Computed values

Within PBEsol, TaNbW2 [Imm2] is found to have a volume of 16.5 Å³/atom.
CaLaCu [Cmcm] was studied in r2SCAN+rVV10, where its volume equals 30.4 Å³/atom.
Within MACE-MPA-0 (machine-learned potential), Nb4N5 [I4/m] is found to have a volume of 11.4 Å³/atom. Experimentally, it has a volume of 11.28 Å³/atom (diffraction).
TiVC [Cmmm] was studied in PET-MAD-S 1.6 (machine-learned potential), where its volume equals 12.1 Å³/atom.
tetragonal LiYO2 [I41/amd] was studied in r2SCAN+D3(BJ)-ATM, where its volume equals 12.6 Å³/atom. Experiment gives LiYO2 (P21/c) a volume of 12.87 Å³/atom (diffraction).
CaPdAgGa [R3m] was studied in r2SCAN, where its volume equals 20.9 Å³/atom.
dicopper oxide [Pn-3m] (at 2 GPa) was studied in HSE06, where its volume equals 12.9 Å³/atom. When Cu2O (Pn-3m) at ambient pressure is measured, the volume is 12.96 Å³/atom (diffraction).
InAlPSb [P2221] was studied in r2SCAN, where its volume equals 27.3 Å³/atom.
Bi2AsSeS [C2/m] was studied in PBEsol, where its volume equals 25.9 Å³/atom.
Sr2LaNbO6 [R-3] was studied in HSE06, where its volume equals 15.2 Å³/atom.
AgCNS [R3m] (+1% strain applied along the [1-100] axis) was studied in PBEsol, where its volume equals 21.7 Å³/atom. Measurements on unstrained AgCNS (C2/c) find a volume of 17.71 Å³/atom (diffraction).
HfRhNiSn [F-43m] was studied in r2SCAN-L, where its volume equals 16.3 Å³/atom.